With PET-OMat-S (machine-learned potential), we obtain for Mn4FeCoAl6 (Amm2, #38) (remark: without LO-TO splitting) a highest-frequency Γ mode without LO–TO splitting of 383 cm^-1.

Experimentally, unstrained SrO2 (I4/mmm) has a volume of 13.76 Å³/atom (diffraction). Calculations on SrO2 (Pnma, #62) (ε_biax = -0.8% in the (001) plane) with PET-OMat-S (machine-learned potential) yield a V/N of 17.7 Å³ per atom.

With sX-LDA, we obtain for C6H16Ga2Cl4N2 (P-1, #2) (using the C6H16Al2Cl4N2 cell parameters) a calculated band-gap energy of 5.69 eV.

With HSE06+D3(BJ), we obtain for 1T-TiS2 (P-3m1, #164) (applied [1-100]–[11-20] shear of +3%) (remark: doubtful) a calculated lowest direct bandgap of 1.028 eV.